Computed values

According to r2SCAN meta-GGA, a Li substitutional on Ag in triclinic Mg$_{13}$Ag$_{2}$ in P-1 (1-in-6 replacement) (remark: doubtful) has a near-Fermi-level density of states (DOS, window half-width ≈ 0.4 eV) of 0.322 states/eV per atom. At the DFT (PBEsol) level, rhombohedral MgTi$_{4}$S$_{8}$ in R-3m shows a near-Fermi-level density of states (DOS, window half-width ≈ 0.4 eV) of 0.457 states/eV per atom. At the SOGGA level, monoclinic Sn$_{2}$Ge$_{13}$Si in Cm shows a near-Fermi-level density of states (DOS, window half-width ≈ 0.4 eV) of 0.068 states/eV per atom. At the HSE06 hybrid DFT level, Y8CP3S4 in R-3m shows a near-Fermi-level density of states (DOS, window half-width ≈ 0.4 eV) of 0.234 states/eV per atom. According to DFT-LDA, monoclinic TaTe$_{2}$ in Cm has a near-Fermi-level density of states (DOS, window half-width ≈ 0.4 eV) of 0.634 states/eV per atom. At the DFT (PBEsol) level, a Rh substitutional on Ni (site 1 of 2) in rhombohedral SrNi$_{4}$O$_{8}$ in R-3m (1-in-8 replacement) shows a near-Fermi-level density of states (DOS, window half-width ≈ 0.4 eV) of 0.615 states/eV per atom, a spin polarization around the Fermi energy of 37.30 %, a net spin magnetisation per cell of 2.829 Bohr magnetons and a largest atomic spin magnetic moment of 1.115 Bohr magnetons. According to SOGGA11, a Re substitutional on Mo in trigonal VMoC in P3m1 (with 16.7% rhenium) has a near-Fermi-level density of states (DOS, window half-width ≈ 0.4 eV) of 0.526 states/eV per atom. At the AM05 level, an In substitutional on Sn in tetragonal La$_{9}$ScSn$_{2}$ in P4/mmm (1-in-4 replacement) shows a near-Fermi-level density of states (DOS, window half-width ≈ 0.4 eV) of 1.361 states/eV per atom. At the HSE06 hybrid DFT level, a neutral Ga vacancy defect (12-fold site) in tetragonal AgGa$_{6}$ in P4/mmm (supercell size: 28 atoms) shows a near-Fermi-level density of states (DOS, window half-width ≈ 0.4 eV) of 0.330 states/eV per atom. According to r²SCAN+rVV10, tetragonal Mg$_{2}$VRh$_{5}$B$_{2}$ in P4/mbm has a near-Fermi-level density of states (DOS, window half-width ≈ 0.4 eV) of 0.327 states/eV per atom, a spin polarization around the Fermi energy of 31.26 % and a largest atomic spin magnetic moment of 0.664 Bohr magnetons. According to r²SCAN+SOC, orthorhombic PtCu in Pmc2$_{1}$ has a near-Fermi-level density of states (DOS, window half-width ≈ 0.4 eV) of 0.680 states/eV per atom. At the DFT (PBEsol) level, a neutral Mn monovacancy in CaMnNiP₂ in I4̄m2, tetragonal (cell size N_atoms = 25) shows a near-Fermi-level density of states (DOS, window half-width ≈ 0.4 eV) of 0.566 states/eV per atom. According to TPSS, Ag12Sn2BiSb in I4/mmm has a near-Fermi-level density of states (DOS, window half-width ≈ 0.4 eV) of 0.285 states/eV per atom. At the HSE06 hybrid DFT level, PuIn3 in Pm-3m shows a near-Fermi-level density of states (DOS, window half-width ≈ 0.4 eV) of 0.868 states/eV per atom, a spin polarization around the Fermi energy of -5.14 % and a largest atomic spin magnetic moment of 5.304 Bohr magnetons. According to HSE06 hybrid DFT, Sc substituting for Nb in NbW5Mo2 in I4/mmm (1 in 4) has a near-Fermi-level density of states (DOS, window half-width ≈ 0.4 eV) of 0.348 states/eV per atom. According to r²SCAN+rVV10, monoclinic SrCaPd$_{6}$Ga in Cm has a near-Fermi-level density of states (DOS, window half-width ≈ 0.4 eV) of 0.342 states/eV per atom. According to r2SCAN meta-GGA, hexagonal MnIr$_{5}$Sn$_{6}$ in P-62m (near pair) has a near-Fermi-level density of states (DOS, window half-width ≈ 0.4 eV) of 0.454 states/eV per atom, a spin polarization around the Fermi energy of -10.38 %, a net spin magnetisation per cell of 7.535 Bohr magnetons, a largest atomic spin magnetic moment of 4.001 Bohr magnetons and a defect–defect interaction energy (negative if attractive) of 0.281 eV. According to r²SCAN+rVV10, monoclinic Ti$_{3}$RhCo$_{8}$ in P2/m (remark: doubtful) has a near-Fermi-level density of states (DOS, window half-width ≈ 0.4 eV) of 0.704 states/eV per atom, a spin polarization around the Fermi energy of -86.28 % and a largest atomic spin magnetic moment of 1.559 Bohr magnetons. According to DFT (PBEsol), a Nb substitutional on Ir in L10 VIr in P4/mmm (1-in-16 replacement) has a near-Fermi-level density of states (DOS, window half-width ≈ 0.4 eV) of 0.958 states/eV per atom. According to DFT (PBEsol), a neutral Ti antisite on the Rh site (next to 4 Mg, 6 Rh and 4 Ti) in tetragonal MgTi$_{2}$Rh$_{3}$ in P4/mmm (supercell size: 24 atoms) has a near-Fermi-level density of states (DOS, window half-width ≈ 0.4 eV) of 0.803 states/eV per atom. At the HSE06 hybrid DFT level, a neutral Au vacancy defect (10-fold site) in tetragonal MgAu$_{5}$Bi in P4/mmm (supercell size: 28 atoms) shows a near-Fermi-level density of states (DOS, window half-width ≈ 0.4 eV) of 0.330 states/eV per atom. At the r2SCAN meta-GGA level, cubic BaAuGe in P2$_{1}$3 shows a near-Fermi-level density of states (DOS, window half-width ≈ 0.4 eV) of 0.458 states/eV per atom. At the HSE06 hybrid DFT level, tetragonal Y$_{2}$HfIr$_{3}$ in P4/mmm (remark: doubtful) shows a near-Fermi-level density of states (DOS, window half-width ≈ 0.4 eV) of 0.286 states/eV per atom. According to HSE12, a neutral Ti vacancy defect in tetragonal Ti$_{4}$NbN$_{4}$ in I4/m (supercell size: 36 atoms) has a near-Fermi-level density of states (DOS, window half-width ≈ 0.4 eV) of 0.301 states/eV per atom. According to r²SCAN+SOC, a Pt substitutional on Au (next to 9 Au and 3 Zn) in rhombohedral Au$_{3}$Zn in R-3m (with 3.7% platinum) has a near-Fermi-level density of states (DOS, window half-width ≈ 0.4 eV) of 0.278 states/eV per atom. At the r2SCAN meta-GGA level, a Sb substitutional on Cu in tetragonal Cu$_{2}$SiTe$_{4}$ in P-42m (1-in-8 replacement) shows a near-Fermi-level density of states (DOS, window half-width ≈ 0.4 eV) of 0.541 states/eV per atom. According to r2SCAN meta-GGA, Mn$_{2}$AlB$_{2}$ MAB phase has a near-Fermi-level density of states (DOS, window half-width ≈ 0.4 eV) of 0.390 states/eV per atom, a spin polarization around the Fermi energy of 45.18 % and a largest atomic spin magnetic moment of 0.535 Bohr magnetons. Measurements on Mn2AlB2 (Cmmm) find an ordered moment of 0.71 μB (for Mn, 1.6 K, neutron powder diffraction). According to r2SCAN meta-GGA, an Al substitutional on B in monoclinic HfRuCo$_{2}$B in P2/m (1-in-6 replacement) (remark: doubtful: the average over energy may be far from the value at the Fermi level itself, and can even change the other way) has a near-Fermi-level density of states (DOS, window half-width ≈ 0.4 eV) of 0.385 states/eV per atom and a spin polarization around the Fermi energy of -38.25 %. According to DFT-LDA, ZnIn5Te8 in C2 has a near-Fermi-level density of states (DOS, window half-width ≈ 0.4 eV) of 0.398 states/eV per atom. At the optB88-vdW level, ZrTe2 in C2/m shows a near-Fermi-level density of states (DOS, window half-width ≈ 0.4 eV) of 0.374 states/eV per atom. At the r2SCAN meta-GGA level, cubic ScIrPtZn in F-43m shows a near-Fermi-level density of states (DOS, window half-width ≈ 0.4 eV) of 0.336 states/eV per atom. At the optB88-vdW level, a Te substitutional on S (next to 2 Sn and 1 Zr) in monoclinic ZrTiSn$_{2}$S$_{8}$ in P2/m (1-in-16 replacement) shows a near-Fermi-level density of states (DOS, window half-width ≈ 0.4 eV) of 0.247 states/eV per atom.